Computed values

crystal & space group & system & theory & remark & result & experiment \\
\hline
Hf3Cr2In3 & #193 & - & PBE & - & cell parameter a 8.281 Å; c-axis lattice parameter 5.393 Å & - \\
bismuth(III) telluride (Bi2Te3) & - & atomically thin sheet, +3% uniaxial strain along the shortest lattice vector & PBEsol & - & electron effective mass 0.09 m₀ & - \\
ZrSi3O8 & P-4m2 & at 12 GPa & AM05 & - & calculated direct band gap 3.476 eV & - \\
HfSi2N4 & Cc & - & PBE0@PBE & - & calculated bandgap 3.9 eV & - \\
MgCuPCl & #25 & external pressure of 1.5 GPa & LDA & - & near-Fermi-level density of states (DOS, window half-width ≈ 0.2 eV) 0.230 states/eV per atom; ⟨vF⟩ 5.053 10⁵ m/s & - \\
In5Al2P5Sb2 & #160 & - & PET-OMat-S (machine-learned potential) & - & K0 54 GPa & - \\
CuInTe2 & I-42d & - & PET-MAD-S 1.6 (machine-learned potential) & - & volume per atom 30 Å³/atom & volume = 29.33 Å³/atom (diffraction) \\
Fe2CoPt & #47 & - & PET-OMat-S (machine-learned potential) & without LO-TO splitting & top zone-centre optical mode 232 cm⁻¹ & - \\
AgTlSe2 & #166 & - & PET-OMat-S (machine-learned potential) & - & G_VRH 15.04 GPa; polycrystalline Young's modulus (Hill) 40.59 GPa; energy relative to the P3m1 phase 21.63 meV atom⁻¹; Poisson's ratio (Hill) 0.350; polycrystalline longitudinal sound velocity 2.833 km/s; polycrystalline transverse sound velocity 1.361 km/s & - \\
ScBi2FeO6 & #146 & under biaxial strain of -1% in the (0001) plane & PBEsol & - & magnetic moment 0.5 μB per atom & - \\
GeSi3 & #44 & - & HSE06@PBE & - & calculated direct band gap 1.146 eV & - \\
NiAuSn8 & #21 & - & MACE-MPA-0 (machine-learned potential) & - & volume per atom 25 Å³/atom & - \\